DFT results

When the hexagonal MoP(11-20) surface (6.4 Å film) is calculated with DFT (r2SCAN), the average nearest-neighbour interatomic distance is 2.402 Å, the slab thickness d between the centres of the outermost atoms is 5.077 Å and the shortest interatomic contact is 2.366 Å.
We ran TPSS on Li4Br3Cl (Pm-3m) and found that its calculated widest DOS gap near the Fermi level E_F is 5.366 eV and its calculated HOMO-LUMO energy gap ΔE_HL is 5.366 eV.
When LaIrGe3 (I4mm) is calculated with r2SCAN+SOC, the near-Fermi-level density of states (DOS, window half-width ≈ 0.4 eV) is 0.292 states/eV per atom.
We ran SevenNet-l3i5 (machine-learned potential) on Hg3Zn3Se5Te (P3m1) and found that its compression modulus is 44 GPa.
We ran DFT-LDA on a free-standing 2D crystal of SnCuO2 (P4mm) (2 layers) (remark: doubtful) and found that its near-Fermi-level density of states (DOS, window half-width ≈ 0.2 eV) is 0.269 states/eV per atom.
We ran DFT (PBE) on Y substituting for Zr in HfZr2TiO8 (P-42m) (1 in 4) (remark: doubtful: it includes the strain energy of another functional's geometry) and found that its ΔE_sub is 1.8 eV.
When a (100)-cut slab of K2Au3 (about 7 Å thick) is calculated with PBEsol+D3(BJ), the E_vac − E_F is 3.2 eV.
We ran r2SCAN+rVV10 on Au substituting for Cu in Pt3CuAl4 (R3) (1 in 4) (remark: doubtful) and found that its near-Fermi-level density of states (DOS, window half-width ≈ 0.4 eV) is 0.211 states/eV per atom.
We ran DFT (PBEsol) on a neutral oxygen-site vacancy in Bi2O2S (Fmmm) (25-atom cell) and found that its mean radial shift ⟨Δr⟩ of the defect's first neighbours (negative if inward) is -0.047 Å and its max. displacement of host atoms is 0.053 Å.
When a free-standing 2D crystal of ordered Al0.25In0.75Se (P1) (1 layer) is calculated with r2SCAN+D3(BJ) (remark: doubtful), the electron affinity χ is 3.6 eV.
When the (11-20) surface of RuCoNiGe6 (P3m1) (4.1 Å film) is calculated with DFT (PBE), the average nearest-neighbour interatomic distance is 2.410 Å, the slab thickness d between the centres of the outermost atoms is 2.058 Å and the shortest interatomic contact is 2.360 Å.
We ran DFT (PBEsol) on the (100) surface of Co6Pd (C2/m) (7.8 Å film) and found that its E_vac − E_F is 4.5 eV.
When the CuPt-ordered GaP0.5As0.5(11-20) surface (9.8 Å film) is calculated with DFT (PBEsol), the surface energy σ is 0.8 J/m².
We ran DFT (PBEsol) on Nb6CN2 (P312) and found that its volume per atom is 13 Å^3/atom.
When a neutral nitrogen-site vacancy in HfZrCN (P4/mmm) (32-atom cell, from the pure elements) is calculated with DFT (PBEsol), the energy of formation is 3.8 eV.
When the (100) surface of Ti3VCN (Imm2) (6.1 Å film) is calculated with DFT (PBE), the near-Fermi-level density of states (DOS, window half-width ≈ 0.2 eV) is 0.823 states/eV per atom.
Measurements on Si (Ia-3) find a volume of 18.26 Å³/atom (diffraction). We ran SevenNet-l3i5 (machine-learned potential) on Si-III and found that its volume per atom is 18 Å^3/atom.
We ran HSE06@PBE on the cubic SrF2(1 1 0) surface (6.1 Å film) and found that its electron affinity χ is 0.8 eV.
When Si4GeC3 (P-43m) is calculated with DFT (PBEsol) (remark: doubtful), the near-Fermi-level density of states (DOS, window half-width ≈ 0.4 eV) is 0.116 states/eV per atom.
We ran PBE+D3(BJ) on Ge substituting for Ga (site 2 of 2) in InGa2Al3P6 (Pm) (1 in 4) and found that its calculated widest DOS gap near the Fermi level E_F is 1.235 eV and its calculated HOMO-LUMO energy gap ΔE_HL is 0.000 eV.
When a zinc-for-lithium substitution in ilmenite LiNbO3 (1 in 8) is calculated with DFT (PBEsol) (remark: doubtful), the cell spin magnetic moment is 0.070 μB and the max. atomic spin moment m_s is 0.005 μB.
We ran MACE-MPA-0 (machine-learned potential) on ordered AlP0.5Sb0.5 (R3m) and found that its volume per atom is 25 Å^3/atom.
We ran DFT (PBE) on the LuHf2Zr(11-20) surface (P-6m2) (4.8 Å film) (remark: doubtful: it includes the strain energy of another functional's geometry) and found that its surface energy σ is 1.5 J/m².
When an antimony-for-magnesium substitution in antifluorite Mg2Si (1 in 32) is calculated with PET-OMAD-S (machine-learned potential), the ΔE_sub is 1.7 eV.